DFT results

Na2VMn2O7 (P-1) / DFT (r2SCAN) / maximum site-projected spin moment: 2.970 μB
Ca4Ni6SO16 (Fmm2, no. 42) / DFT (r2SCAN) / net spin moment: 0.00 μB per atom
GaAlPAs (P3m1, no. 156), +1% biaxial strain in (0001), no Poisson relaxation / DFT-PBEsol / electron band mass: 0.15 m₀
4H-Si (P63/mmc, no. 194) / AM05 / computed smallest valence-to-conduction band gap at the same k-point: 1.236 eV; vs experimental value: Si (Fd-3m): smallest direct gap 3.29 eV (at 300 K, by electroreflectance, on a single crystal)
SrTi2B2O7 (R32) / r2SCAN0 / maximum site-projected spin moment: 0.956 μB
SnCdSe2 (P4/mmm, no. 123) / DFT-PBE / computed E_gap: 0.00 eV
HfZr2TiN4 (Imma, no. 74), Imma configuration, 62% heteroatomic pairs / DFT-PBE / calculated density: 8.400 g/cc / mean nearest-neighbor separation: 2.243 Å / lattice parameter a: 6.378 Å / unit-cell edge length b: 9.026 Å / lattice parameter c: 6.385 Å
Cu2NiSn (Amm2, no. 38), +2% isotropic strain within the (001) plane / DFT-PBEsol / volume per atom: 13.5 Å^3/atom; vs experimental value: unstrained Cu2NiSn (Fm-3m): volume 13.26 Å³/atom (diffraction)
Ge3As4 (I-43d, no. 220), +1.6% isotropic strain within the (001) plane / DFT (r2SCAN) / volume per atom: 23.4 Å^3/atom
Sn2Hf4C3Ge3 (P3m1, no. 156) / rev-vdW-DF2 / heat of formation: 0.25 eV atom⁻¹
SiGe2C (P-4m2, no. 115) / DFT-PBE / min. optical phonon freq. at Γ (imag. as negative): 125.5 cm⁻¹
SnPtS3Se (P3m1, no. 156), -0.8% isotropic strain within the (0001) plane / optB88-vdW / volume per atom: 22.2 Å^3/atom
Ge5C3 (P-43m), +2% uniaxial strain along [001], other dimensions held / PET-OMat-S (machine-learned potential) (remark: without LO-TO splitting) / ω_max(Γ): 585 cm⁻¹
Sn2GeSi (Pmm2, no. 25) / optB88-vdW / heat of formation: 0.13 eV atom⁻¹
Mo2S2SeTe (P3m1, no. 156) / rev-vdW-DF2 / heat of formation: -0.71 eV atom⁻¹
MgAl (P4/mmm, no. 123) / DFT (LDA) / density of electronic states g(E) within roughly 0.4 eV on either side of the Fermi level: 0.395 states/eV per atom